{"formula": "RuCu2Al6", "sg": "P-3m1", "xc": "DFT-PBEsol", "unit cell dimension a [Å]": 4.035, "lattice constant c [Å]": 10.24}
{"formula": "tetragonal Ba2CaWO6", "sg": "I4/m", "xc": "DFT-PBEsol", "unit cell dimension a [Å]": 5.887, "lattice constant c [Å]": 8.428, "experiment": "a = 5.93, c = 8.397 Å (diffraction)"}
{"formula": "orthorhombic ScPb2TaO6", "sg": "Pmm2", "case": "Bi-on-Pb substitution, 1 in 8", "xc": "DFT-PBEsol", "unit cell dimension a [Å]": 4.051, "unit-cell parameter b [Å]": 8.162, "lattice constant c [Å]": 4.083, "average nearest-neighbor distance at the 6-coordinate dopant site [Å]": 2.497, "volume change per atom [%]": -0.297}
{"formula": "PtAg3", "sg": "Pm-3m", "xc": "DFT-PBEsol", "unit cell dimension a [Å]": 4.008, "calculated density [g cm⁻³]": 13.38, "average nearest-neighbor distance [Å]": 2.834, "minimum interatomic distance [Å]": 2.834}
{"formula": "InAl3Sb2As2", "sg": "C2", "case": "Si substituting for Sb, 1 in 8", "xc": "DFT-PBEsol", "unit cell dimension a [Å]": 13.33, "unit-cell parameter b [Å]": 5.978, "lattice constant c [Å]": 5.977, "average nearest-neighbor distance at the 4-coordinate dopant site [Å]": 2.485, "volume change per atom [%]": -1.437}
{"formula": "Hf2SSeTe2", "sg": "Cm", "xc": "PBE+D3(BJ)", "unit cell dimension a [Å]": 26.34, "unit-cell parameter b [Å]": 3.759, "lattice constant c [Å]": 6.519}
{"formula": "cubic SnS2", "sg": "Fd-3m", "xc": "DFT-PBE", "unit cell dimension a [Å]": 10.56}
{"formula": "ZnCd2SSe2", "sg": "Cm", "xc": "DFT-PBE", "unit cell dimension a [Å]": 7.279, "unit-cell parameter b [Å]": 12.68, "lattice constant c [Å]": 4.171}
{"formula": "rhombohedral In2S3", "sg": "R-3c", "xc": "DFT (LDA)", "unit cell dimension a [Å]": 6.527, "lattice constant c [Å]": 17.47, "experiment": "a = 6.561, c = 17.57 Å (diffraction)"}
{"formula": "orthorhombic ordered Mg0.5Zn0.5O", "sg": "Pmma", "case": "Mn-on-Zn substitution, 1 in 8", "xc": "PBE+D3(BJ)", "unit cell dimension a [Å]": 4.317, "unit-cell parameter b [Å]": 3.500, "lattice constant c [Å]": 6.022, "average nearest-neighbor distance at the 5-coordinate dopant site [Å]": 2.101, "volume change per atom [%]": 0.611}
{"formula": "monoclinic Ge2Sb2Se5", "sg": "Cm", "xc": "DFT (LDA)", "unit cell dimension a [Å]": 12.52, "unit-cell parameter b [Å]": 5.605, "lattice constant c [Å]": 8.848, "calculated density [g cm⁻³]": 5.883, "average nearest-neighbor distance [Å]": 2.666, "conventional unit cell angle β [deg]": 134.5}
{"formula": "tetragonal InP", "sg": "I-4m2", "case": "Pb-on-In substitution, under -0.5% of biaxial strain in the (001) plane, 1 in 16", "xc": "DFT-PBE", "unit cell dimension a [Å]": 4.192, "lattice constant c [Å]": 6.059, "average nearest-neighbor distance at the 4-coordinate dopant site [Å]": 2.719, "volume change per atom [%]": 1.214}
{"formula": "orthorhombic CoNi3Si4", "sg": "Pmn2_1", "xc": "DFT-PBEsol", "unit cell dimension a [Å]": 3.257, "unit-cell parameter b [Å]": 10.25, "lattice constant c [Å]": 5.615}
{"formula": "hexagonal LaPd2In", "sg": "P6_3/mmc", "xc": "DFT-PBEsol", "unit cell dimension a [Å]": 4.626, "lattice constant c [Å]": 9.210, "calculated density [g cm⁻³]": 9.077, "average nearest-neighbor distance [Å]": 2.834, "minimum interatomic distance [Å]": 2.768, "experiment": "a = 4.649, c = 9.362 Å (powder X-ray diffraction)"}
{"formula": "monoclinic Cd2Zn4S3Te3", "sg": "Cm", "xc": "DFT-r2SCAN", "unit cell dimension a [Å]": 13.85, "unit-cell parameter b [Å]": 4.182, "lattice constant c [Å]": 11.81}
{"formula": "Hf3N4", "sg": "I-43d", "xc": "DFT-r2SCAN", "unit cell dimension a [Å]": 7.534}